Simulation summary

Crystal	Space group	Case	Theory	Remark	Result	expt.
gaseous InMe2Cl	-	name: chlorodimethylindium	binary-encounter-Bethe (BEB) theory on Hartree-Fock orbitals with an ωB97M-V threshold	not checked against measurements	peak total electron-impact ionization cross section 13.1 Å²; electron energy at the peak of the ionization cross section 73 eV	-
gas-phase reaction AuMe3(NMe3) → AuMe3 + NMe3	-	-	CCSD(T)//PBE0-D3(BJ)	-	bond dissociation enthalpy at 298 K 124.3 kJ/mol	-
fourth transition state in the aqueous cleavage of the Si-N bond of SiF3-N(SiH3)2 (a cluster model of silicon nitride) by water (helped by HF)	-	3 further explicit waters, etchant at 1 mol/L, associative path; at this point: H transfer	ωB97M-V/SMD//B3LYP-D4	-	Si-N Wiberg bond order (bond to the leaving group) 0.40; intrinsic atomic orbital charge on the central Si 1.96 e; intrinsic atomic orbital charge on the leaving N -1.09 e	-
a-Ga-Zn-O (cation ratio Ga:Zn = 1:5)	-	O atom (bonded to 4 Zn; 3.88 Å from the defect) at interstitial H (charge -1; as a hydroxyl; nearest metals Zn at 2.4 Å, Zn at 2.4 Å, Zn at 2.4 Å, Ga at 2.9 Å and Zn at 2.9 Å)	r2SCAN	not checked against measurements; a learned potential made the glass; metals trap two of the electrons, and in HSE06 such forms are almost never as stable as charge +1; without the cell's charged background, about 0.2 eV higher per unit of positive charge; with the core hole its sign may differ	initial-state O 1s binding-energy shift (relative to its element's mean in the defect-free film) 0.15 eV; initial-state O 1s binding-energy shift (relative to the same atom without the defect) 0.10 eV	-
ZnGaInO$_{4}$	P2/m	tin-zinc pair (Sn$_\text{In}$–Zn$_\text{Ga}$), Ga and Zn ordered in rows, charge +1, spin 1/2, on the In site with 6 O at a mean 2.19 Å, about Cs symmetry, nucleus: O with 1 Zn at 2.00 Å and 3 In at 2.16 to 2.17 Å, 2.89 Å from the atom with the most spin, mean of 2 alike	r2SCAN on HSE06 geometries	the sign means little, as η is near 1	quadrupole coupling eQVzz/h of ¹⁷O 0.60 MHz	-
gas-phase reaction Hf(CH3O)(MeCp)2(CH3) + Si(NH2)4 → Hf(NHSi(NH2)3)(CH3O)(MeCp)2 + CH4	-	second reactant: a molecular model of an amino group; surface modeled: silicon nitride	ωB97M-V//ωB97X-D3(BJ)	not checked against measurements	reaction enthalpy at 298 K -101.7 kJ/mol; Gibbs energy of reaction at 100 °C and 1 bar -86.6 kJ/mol; Gibbs energy of reaction at 200 °C and 1 bar -81.4 kJ/mol; Gibbs energy of reaction at 300 °C and 1 bar -75.8 kJ/mol; Gibbs energy of reaction at 400 °C and 1 bar -70.0 kJ/mol	-
nanosheet of MoS$_{2}$ with 5 layers arranged as AbA BcB AbA BaB AcA	-	atomic planes listed from the bottom, A/B/C for anions and a/b/c for cations	optB86b-vdW	not checked against measurements	mean electrostatic potential at layer 2's atoms minus layer 1's (from the bottom) -48.7 mV; mean electrostatic potential at layer 3's atoms minus layer 2's (from the bottom) 56.4 mV; mean electrostatic potential at layer 4's atoms minus layer 3's (from the bottom) -0.1 mV; mean electrostatic potential at layer 5's atoms minus layer 4's (from the bottom) -65.1 mV	-
one antimony atom on an unsupported 1T-phase HfS$_{2}$ monolayer with one sulfur vacancy on the upper side	-	-	RPBE on r2SCAN+rVV10 geometries	the same calculation in r2SCAN+rVV10 missed its lab check; may not be converged	binding energy (at its deepest site, against the free atom, positive if bound) 2.27 eV; energy relative to the free atom (at the transition state for passing through) 1.88 eV; energy relative to an adatom on the pristine sheet (at its deepest site) -2.19 eV; energy relative to an adatom on the pristine sheet (at the transition state for passing through) 1.96 eV	-
interstitial H in amorphous In-Ga-Zn oxide (In:Ga:Zn = 5:1:3)	-	charge +1, as a hydroxyl whose O is bonded to Ga at 1.88 Å, Zn at 2.01 Å, In at 2.49 Å, with the next O 1.49 Å from H	r2SCAN	a learned potential made the glass; this method's wavenumbers just missed their lab check	harmonic O-H stretch wavenumber 2371 cm-1; O-H bond length 1.035 Å; Bader charge of H 0.63 e	-
Ni at the Cu(111)/TaN(0001) coincidence interface with N-terminated WC-type TaN	-	interfacial solute density of one atom per 0.66 nm², 4:3 surface cells in coincidence at 30°, TaN side strained by -0.6% and -0.6%	RPBE	not checked against measurements; an idealized interface, with no sites tried inside the TaN	segregation energy from a substitutional site in bulk Cu (negative if bound) (most stable site) -0.10 eV	-
α-cristobalite SiO$_{2}$(101) surface with 4.9 single silanol groups per nm²	-	Cl atom (in Cl3H2Hf2O3; bonded to Hf; accepting an H bond from O; one of 3 alike) of the adsorbed product of the step Hf-O-H* + HfCl4 → Hf-O-HfCl3* + HCl (earlier: HfCl4 binds at O-H and loses Cl as HCl, then H2O replaces the grafted group's Cl with OH, releasing HCl (three times)), coverage = 0.61/nm2	HSE06 ΔSCF on r2SCAN+rVV10 geometries	not checked against measurements; the product may have lower forms	core-level Cl 2p3/2 binding-energy shift (relative to Cl bonded to Hf in gaseous HfCl4) -1.43 eV	-
chlorinated monoclinic HfO$_{2}$($\bar{1}$11) surface at a Cl coverage of 9.2 nm⁻²	-	reaction Hf* + 4 Cl* + C2H6(g) → Hf vacancy + HfCl3(C2H5)(g) + HCl(g) at a top Hf atom (originally bonded to 4 O and 3 Cl), 1.31 nm² slab cell	RPBE//r2SCAN+rVV10	r2SCAN+rVV10 missed its lab check on which materials etch; includes the strain of a crowded layer; may include a rearrangement of the surface	overall reaction energy per atom removed -0.33 eV	-
SiCl$_{2}$CH$_{3}$* on the Ni-terminated δ-Ni$_{2}$Si(100) surface (axes b < a < c)	-	-	optB88-vdW//rev-vdW-DF2	the same calculation in rev-vdW-DF2 missed its lab check	formation energy (against CH4(g), SiH4(g), HCl(g) and H2(g)) -3.03 eV	-
bare TiN(100) slab	-	tricarbonyl(trimethylenemethane)ruthenium adsorbed on a full inhibitor layer of pivalic acid (bound by tBuCOOH → C5H9O2* + ½ H2; 3.9 per nm²), less one molecule per cell,, A = 1.78 nm², P = 10 Pa	transition-state theory on rev-vdW-DF2//r2SCAN+rVV10	not checked against measurements; with estimated vibrations	log10 of the equilibrium fractional coverage by the intact molecule, ignoring reactions (250 °C) -11.3	-
inverse perovskite InLa$_{3}$N	-	-	r2SCAN	without dispersion, so weakly bound layers or chains may lie too far apart	lattice constant a 5.141 Å	a = 5.11 Å (experimental value quoted from Zhao et al.)
ZnF$_{2}$ (110)	-	reaction Zn* + F* + SiH4(g) → ZnH* + SiH3F(g) at a top Zn atom (originally bonded to 5 F), 1.65 nm² slab cell	r2SCAN+rVV10	not checked against measurements; a state may be metastable	reaction energy of the ligand's uptake 0.22 eV	-
the reaction CF3CHO* → CF3CO* + H* on Rh(111)	-	-	RPBE//rev-vdW-DF2	-	activation barrier from the adsorbed reactant 0.24 eV; energy of the transition state relative to the gas-phase reactant 0.08 eV	-
polar Pca2₁ phase of HfO$_{2}$ with 6.25 cat.% Si	-	Hf$_{30}$Si$_{2}$O$_{64}$ SQS (one configuration), (111) film, in-plane strain +1% biaxial, single domain, long axis labelled 1, polarization axis labelled 3 with its sense taken from the fluorite parent	LDA	not checked against measurements	elastic constant C11 316 GPa; elastic constant C22 390 GPa; elastic constant C33 387 GPa; elastic constant C23 141 GPa; elastic constant C13 96 GPa; elastic constant C12 130 GPa	-
reaction Ru(EtCp)(dmpd)* → Ru(EtCp)* + dmpd* on Ru(0001) precovered with 10.1 H per nm²	-	1.59 nm² cell, dmpd: 2,4-dimethylpentadienyl	RPBE//rev-vdW-DF2	the search may have missed a lower arrangement of the layer; only an estimate, as no saddle converged; further bonds break past the saddle; the reactant is unbound in this method, so this means little	activation barrier from the adsorbed reactant 1.26 eV	-
the gas-phase dissociative electron attachment e⁻ + HiPr-fmd → (CH3)2CHNHCHNC(CH3)2⁻ + H	-	parent molecule: N,N'-diisopropylformamidine	B2GP-PLYP-D3(BJ)//ωB97X-D3(BJ)	not checked against measurements	thermochemical threshold energy at 0 K 3.51 eV	-
interstitial H near the a-HfO$_{2}$/a-In$_{3}$GaZn$_{2}$O$_{8}$ interface	-	depth of 2.9 Å in amorphous HfO$_{2}$ from interface 2, 1 O neighbor(s) in charge state +1, 2 Hf and 1 Zn neighbor(s) in charge state -1	TASK	one site in one model; shallow levels aren't counted	stable charge across the gap of amorphous In3GaZn2O8 1 e	-
subsurface interstitial H under the ferromagnetic Ni(111) surface	-	2.1 H atoms/nm², most stable site up to 2.15 Å deep	rev-vdW-DF2	-	largest displacement of a host atom 0.07 Å; strain energy of the host lattice 0.08 eV	-
MoCl$_{5}$ on AlN(0001), top Al atoms three-quarters NH$_{2}$-terminated and one-quarter NH$_{3}$-terminated	-	coverage 1.00 per nm², reacted: split into MoNH2Cl4 (with NH2 from the surface, unbound) and Cl (on Al), 1 Mo-Cl bond opened	RPBE-D3//r2SCAN+rVV10	not checked against measurements; the slab has an unscreened polarization field; other products may be lower	reactive adsorption energy from the gas (negative if exothermic) -1.57 eV	-
O vacancy with added N near the amorphous Al$_{2}$O$_{3}$/amorphous InGa$_{3}$Zn$_{2}$O$_{8}$ interface	-	z = 2.6 Å into amorphous InGa$_{3}$Zn$_{2}$O$_{8}$, with z = 0 at interface 1	HSE06	one site in one model; this method missed its lab check	isotropic N-14 hyperfine coupling of the atom with the most spin (charge state 0) 34.4 MHz	-